First-principles data

HSE06 predicts that tetragonal SrSeO4 in I41/a, tetragonal has a calculated direct band gap of 5.95 eV.
r²SCANh predicts that monoclinic SrSnGeO5 in C2/c, monoclinic has a calculated direct band gap of 4.31 eV, a bandgap calculated with spin–orbit coupling (SOC) of 4.24 eV, a mass density of 5.54 g cm⁻³ and an E_compound − E_competing phases of -22 meV per atom.
HSE06 gives trigonal LiTaTeO6 in P-31c, trigonal a calculated direct band gap of 4.15 eV and a bandgap calculated with spin–orbit coupling (SOC) of 4.02 eV.
HSE06 gives tetragonal MgCdSn2P4 in I-4, tetragonal a calculated direct band gap of 1.67 eV.
HSE06 predicts that Y10Ta4O25 in Pm has a calculated direct band gap of 4.97 eV and a bandgap calculated with spin–orbit coupling (SOC) of 4.86 eV.
HSE06 predicts that orthorhombic Ca5In2Sb6 in Pbam, orthorhombic has a calculated direct band gap of 0.64 eV. In the lab, it shows a band gap of 0.64 eV (orthorhombic).
HSE06 gives trigonal Sn2Sb2Se5 in P-3m1, trigonal a calculated direct band gap of 0.38 eV.
HSE06+D3 predicts that orthorhombic ScSbS3 in Pnma, orthorhombic has a calculated direct band gap of 2.12 eV, a mass density of 4.02 g cm⁻³ and an E_compound − E_competing phases of -1 meV per atom.
HSE06 gives orthorhombic MgP2 in Pna21, orthorhombic a calculated direct band gap of 2.32 eV.
HSE06 predicts that Na2WO4 in Fd-3m has a calculated direct band gap of 6.71 eV, a bandgap calculated with spin–orbit coupling (SOC) of 6.70 eV, a mass density of 5.10 g cm⁻³ and an E_compound − E_competing phases of -80 meV per atom.
HSE06 predicts that YVO4 in I41/amd has a calculated direct band gap of 4.49 eV. Measurements on it find an optical gap of 3.78 eV (at an unstated temperature, by optical absorption, on a single crystal).
HSE06 predicts that Mg3MoO6 in R-3 has a calculated direct band gap of 3.94 eV.
HSE06 gives tetragonal Ca2PbSnTe4 in P4/mmm, tetragonal a calculated direct band gap of 0.75 eV.
HSE06 predicts that TiGe2O6 in P42/mnm has a calculated direct band gap of 3.31 eV, a mass density of 5.54 g cm⁻³ and an E_compound − E_competing phases of 39 meV per atom.
HSE06 gives CaB2C2 in I4/mcm a calculated direct band gap of 1.66 eV.
HSEsol gives orthorhombic ordered HgSe0.25S0.75 in Pmn21, orthorhombic a calculated direct band gap of 0.23 eV, a bandgap calculated with spin–orbit coupling (SOC) of 0.21 eV, a mass density of 7.85 g cm⁻³ and an E_compound − E_competing phases of 4 meV per atom.
HSE06 predicts that orthorhombic EuAl2S4 in Cccm, orthorhombic has a calculated direct band gap of 3.23 eV.
HSE06 predicts that Cu2InAlSe2S2 in C2 has a calculated direct band gap of 1.74 eV and a bandgap calculated with spin–orbit coupling (SOC) of 1.70 eV.
HSE06 predicts that cubic Zn4OS3 in P-43m, cubic has a calculated direct band gap of 2.29 eV.
r2SCAN gives chalcopyrite BeSnP2 a calculated direct band gap of 1.38 eV.
HSE06+D3 predicts that rhombohedral AlS in R3m, rhombohedral has a calculated direct band gap of 3.27 eV, a mass density of 2.35 g cm⁻³ and an E_compound − E_competing phases of 77 meV per atom.
HSE06 gives monoclinic Sc2GeO5 in P21/c, monoclinic a calculated direct band gap of 5.88 eV and a bandgap calculated with spin–orbit coupling (SOC) of 5.84 eV.
HSE06 predicts that BaBPO5 in P3221 has a calculated direct band gap of 7.55 eV and a bandgap calculated with spin–orbit coupling (SOC) of 7.55 eV.
HSE06 predicts that Cu2MgSiSe2S2 in Pmn21 has a calculated direct band gap of 2.43 eV, a mass density of 4.06 g cm⁻³ and an E_compound − E_competing phases of 12 meV per atom.